DFT results

When Fe2NiAl (F-43m) is calculated with r2SCAN, the shear modulus is 100 GPa and the Young's modulus is 253 GPa.
We ran HSE06 on TaMo2O6 (P42/mnm) and found that its formation energy is -2.23 eV/atom.
We ran Boltzmann equation in r2SCAN on C2A (Ima2) and found that its share of the lattice thermal conductivity that is tunnelling between modes at 300 K by the Boltzmann equation in r2SCAN is 16.13 %, its ratio of the best direction's lattice thermal conductivity to the worst's at 300 K by the Boltzmann equation in r2SCAN is 1.33, its lattice thermal conductivity in its worst direction at 300 K by the Boltzmann equation in r2SCAN is 4.67 W/(m K), its mean width of the phonons, as a share of their frequency, in r2SCAN at 300 K is 3.3 % and its mean lattice thermal conductivity at 300 K by the Boltzmann equation in r2SCAN is 5.46 W/(m K).
When SnNb2O6 (C2/c) is calculated with r2SCAN+rVV10, the density is 5.75 g/cm³, the energy above competing phases is -32 meV/atom and the cohesive energy is 6.43 eV/atom.
When ZnAlAsSe (R3m) is calculated with r2SCAN, the lattice thermal conductivity in its best direction at 300 K by the Boltzmann equation in r2SCAN is 19.25 W/(m K), the mean lattice thermal conductivity with one isotope of each element at 300 K by the Boltzmann equation in r2SCAN is 19.08 W/(m K), the share of the heat-carrying phonons' scattering that is by four-phonon collisions at 300 K by the Boltzmann equation in r2SCAN is 11.6 %, the free path beyond which half of the heat is carried at 300 K by the Boltzmann equation in r2SCAN is 96.7 nm, the lattice thermal conductivity along a at 300 K by the Boltzmann equation in r2SCAN is 19.25 W/(m K) and the lattice thermal conductivity along b at 300 K by the Boltzmann equation in r2SCAN is 19.25 W/(m K).
We ran r2SCAN on rhombohedral C3S (R3m) and found that its bulk modulus is 109 GPa.
We ran r2SCAN+rVV10 on the Na$_3$HgBi(10$\bar{1}$) surface (P2$_1$/m) and found that its work function is 2.53 eV.
We ran r2SCAN, from the optical spectrum on YScSe$_2$ (R3m) and found that its plasma energy of the free electrons is 1.76 eV.
When Nb$_4$NiSi (P4/mcc) is calculated with r2SCAN, the formation energy is -0.40 eV/atom.
We ran r2SCAN on the Ca$_2$LaTaO$_6$(11$\bar{3}$) surface (Pc) and found that its surface energy is 1.22 J/m2.
We ran r2SCAN on monoclinic MnNaTe4Ti (Pm, #6) (remark: the magnetic order is undecided) and found that its largest atomic moment is 4.07 μB, its magnetisation is 0.23 T, its size of the spin polarisation at Fermi level is 75 % and its lead of parallel spins over the best other order is 4 meV per magnetic atom.
We ran r2SCAN+rVV10 on RbBe2(BO3)F2 (R32) and found that its density is 3.05 g/cm³, its energy above competing phases is -27 meV/atom and its cohesive energy is 5.88 eV/atom.
We ran r2SCAN on the monoclinic lithium zirconium oxide(10$\bar{1}$) surface and found that its surface energy is 0.97 J/m2.
We ran HSE06 on TiNb$_3$O$_6$ (R$\bar{3}$) and found that its calculated band gap is 1.37 eV.
When Gd$_3$YO$_6$ (R$\bar{3}$) is calculated with Boltzmann equation in the hybrid HSE06 (remark: without scattering by spins), the ratio of the best direction's lattice thermal conductivity to the worst's at 300 K by the Boltzmann equation in HSE06 is 1.09, the lattice thermal conductivity in its worst direction at 300 K by the Boltzmann equation in HSE06 is 9.02 W/(m K) and the mean lattice thermal conductivity in HSE06 at 300 K is 9.58 W/(m K).
When Zn4TeSe2S (I-42m) is calculated with PBEsol, with HSE06's band energies, the acoustic phonons' share of the electrons' resistance, to the nearest 5% is 0.00 %, the momentum relaxation time of electrons is 63 fs, the electron mobility from full matrix elements, along the best axis is 740 cm²/(V s), the size of the Seebeck coefficient with 10¹⁸ electrons per cm³, by that model is 210 μV/K, the electrons' density-of-states mass on HSE06's bands is 0.14 mₑ and the electron mobility in the basal plane, where the crystal is tetragonal, trigonal or hexagonal is 740 cm²/(V s).
When NaLiHfO3 (C2/c) is calculated with r2SCAN, the volume is 11.2 Å³/atom.
We ran strained cells' levels (r2SCAN, without spin-orbit coupling) on Zn$_3$TeS$_2$ (Cc) and found that its electrons' deformation potential is 6.3 eV.
We ran r2SCAN+U on TlBa$_2$FeO$_5$ (Cmc2$_1$) and found that its formation energy is -2.06 eV/atom.
We ran r2SCAN+rVV10 on stillwellite-type barium borophosphate and found that its bulk modulus is 94 GPa.
We ran HSE06 on trizinc diphosphate (C2/c) and found that its calculated least direct gap is 5.63 eV.
We ran PBE0 on α-caesium chloride (remark: without LO-TO splitting) and found that its highest zone-center phonon is 81 cm-1. Experimentally, CsCl (Pm-3m) has a highest zone-centre phonon of 101 cm⁻¹ (film, far-infrared transmission).
When the SrPtGe(100) surface (P2$_1$3) is calculated with r2SCAN+rVV10, the work function is 3.37 eV.
When the Ho$_2$W$_2$C$_3$(10$\bar{1}$) surface (C2/m) is calculated with r2SCAN, the work function is 3.45 eV.
We ran r2SCAN on TbPdAs (Pnma) and found that its density is 9.76 g/cm³, its energy above competing phases is -4 meV/atom and its states at Fermi level is 0.02 per eV per atom.
When Zr$_3$GeO (Cmcm) is calculated with isotropic Eliashberg theory in r2SCAN, the superconducting temperature by isotropic Eliashberg theory is 0.1 K.
When BaY$_2$Te$_4$ (Pnma) is calculated with perturbation theory (r2SCAN), the electronic permittivity, as AMSET was given it is 7.5.
We ran r2SCAN with independent particles and HSE06's gap, at 589 nm on AgScW$_2$O$_8$ (C2/m) and found that its birefringence at 589 nm, if that lies below the direct gap is 0.062 and its refractive index at 589 nm, if that lies below the direct gap is 2.28.
We ran perturbation theory (r2SCAN) on Cu$_2$SiS$_3$ (Cmc2$_1$) and found that its electronic permittivity, as AMSET was given it is 7.9.
When PbZrO$_4$ (P2/c) is calculated with HSE06, the calculated least direct gap is 3.52 eV and the calculated band gap with spin-orbit coupling is 3.36 eV.
We ran r2SCAN on Sr$_2$PtGa (R3m) and found that its bulk modulus is 25 GPa.
When Ba$_2$TiSnO$_6$ (Fm$\bar{3}$m) is calculated with HSE06, the calculated least direct gap is 4.53 eV.